- HgPbTe2 (#160): PBE+D3(BJ) minimum optical phonon frequency ω_min at the Γ point (imaginary modes negative) 16.74 cm-1
- CrMnY2O6 (#187): MACE-MPA-0 (machine-learned potential) volume 13.0 A^3/atom
- HfSi5C3Ge3 (P3m1): PET-OMat-S (machine-learned potential) (remark: without LO-TO splitting) maximum zone-center phonon frequency (no LO-TO splitting) 833 cm-1
- SnZnN2 (#187), +2% [1-100] uniaxial strain: PBEsol volume 12.9 A^3/atom
- Ir3ZrSi3Ge (#6): PET-MAD-S 1.6 (machine-learned potential) volume 15.7 A^3/atom
- rhombohedral Sb (#166): PBEsol volume 29.9 A^3/atom; vs experiment: volume 30.21 Å³/atom (299 K, diffraction)
- ordered InTe0.5Se0.5 (#160), (0001) in-plane biaxial strain of -3%: PBE+D3(BJ) lattice constant a 4.058 Å, c lattice constant 25.97 Å, ρ 5.866 g/cm3, average nearest-neighbor distance 2.732 Å, smallest first-neighbour distance of tellurium 2.804 Å, longest Te–neighbour distance in the first coordination sphere 2.804 Å
- CsKMgS2 (P-4m2): PBEsol elastic stiffness constant C33 52.43 GPa, elastic stiffness constant C44 9.01 GPa, isotropic Poisson ratio (VRH) 0.369